First-principles data

crystal & symmetry & system & functional & result & measured \\
\hline
monoclinic indium(II) selenide & No. 12 & two-dimensional (2D) nanosheet, 2L & LDA & conduction band minimum below the vacuum level 4.2 eV & InSe (layered, R3m): electron affinity = 4.45 eV (few layers) \\
HfTiSi4 & C2/m & - & PBEsol & D(E) averaged from about 0.4 eV below to about 0.4 eV above E$_F$ 0.281 states/eV per atom & - \\
Ti$_5$Ge$_3$ & No. 193 & - & PBE & D(E) averaged from about 0.4 eV below to about 0.4 eV above E$_F$ 0.728 states/eV per atom & - \\
GaS & R-3m & sheet, 2 layers & r²SCAN+D4 & IP 6.2 eV & GaS (P63/mmc): ionisation energy = 6.5 eV \\
Al$_2$InScN$_4$ & No. 6 & C at the N position (CN) (next to 3 Al and 1 In), 1 in every 16 substituted & PBE & calculated maximum bandgap in the neighbourhood of the Fermi energy 1.646 eV; calculated E$_{gap}$ (HOMO-LUMO) 0.192 eV & - \\
Pt2B & P63/mmc & - & PBE & atomic volume 13 Å^3/atom & - \\
NiPdSi$_2$ & No. 4 & - & PET-OMat-S (machine-learned potential) & isotropic shear modulus μ (Hill approximation) 22.63 GPa; Hill Young's modulus E$_H$ 64.78 GPa & - \\
half-Heusler BiCuMg (1 1 0) & No. 216 & film thickness 11.2 Å & PBE+D3(BJ) & work function φ 4.1 eV & - \\
Pt$_2$SnS$_3$Se$_3$ & No. 8 & - & PBE+D3(BJ) & calculated minimum direct band gap 0.815 eV & - \\
In$_2$SiGeO$_7$ & No. 8 & - & mBJ & effective mass of electrons 0.39 m0 & - \\
Ta$_8$B$_3$C & No. 89 & - & r²SCAN & D(E) averaged from about 0.4 eV below to about 0.4 eV above E$_F$ 0.417 states/eV per atom & - \\
InAu$_2$Ag & No. 22 & - & LDA & D(E) averaged from about 0.4 eV below to about 0.4 eV above E$_F$ 0.276 states/eV per atom & - \\
alpha-niobium hemicarbide (1 0 0) & No. 62 & film thickness 21.7 Å & PBEsol & surface energy γ 3.4 J m⁻² & - \\
MoTaN$_2$ & No. 164 & - & SevenNet-l3i5 (machine-learned potential) & isotropic shear modulus μ (Hill approximation) 78.87 GPa; Hill Young's modulus E$_H$ 213.0 GPa; C$_{11}$ 380.0 GPa; C$_{12}$ 230.6 GPa; C$_{13}$ 111.5 GPa; C$_{33}$ 469.9 GPa & - \\
MoW$_2$Nb & No. 44 & - & PET-OMAD-S (machine-learned potential) & ΔH$_f$ 0.0 eV/atom & - \\
MgPbSeTe & No. 160 & neutral interstitial Mg ($\mathrm{Mg_{i}}$), supercell of 28 atoms & r²SCAN & max. displacement of host atoms 0.515 angstrom & - \\
In$_4$SrBaAs$_4$ & No. 164 & neutral interstitial Ba ($\mathrm{Ba_{i}}$), 30-atom cell, chemical potentials of the pure elements & PET-OMat-S (machine-learned potential) & ΔE$_f$ -0.2 eV & - \\
NiCo (10$\bar{1}$0) & No. 166 & film thickness 4.2 Å & AM05 & work function φ 4.3 eV & - \\
SiGeO$_4$ (1 0 0) & No. 4 & film thickness 4.4 Å & MACE-MPA-0 (machine-learned potential) & surface energy γ 0.5 J m⁻² & - \\
CoRuSi$_2$ (1 0 0) & No. 4 & film thickness 4.6 Å & PBE & work function φ 4.6 eV & - \\
ZnCdSe$_2$ (11$\bar{2}$0) & No. 156 & film thickness 6.2 Å & HSE06@PBE & conduction band minimum below the vacuum level 3.7 eV & - \\
SnSSe & No. 12 & two-dimensional (2D) nanosheet, 2L & PBE+D3(BJ) & calculated energy gap 0.9 eV & SnSSe (alloy, P-3m1): band gap = 1.59 eV (nanostructure, diffuse reflectance) \\
Ti$_2$TaBa$_3$O$_9$ & No. 123 & neutral interstitial Ti ($\mathrm{Ti_{i}}$), 30-atom cell, chemical potentials of the pure elements & MACE-MPA-0 (machine-learned potential) & ΔE$_f$ 5.0 eV & - \\
phenacite-type trigermanium tetranitride (0001) & - & film thickness 4.6 Å & PBE & IP 6.1 eV & - \\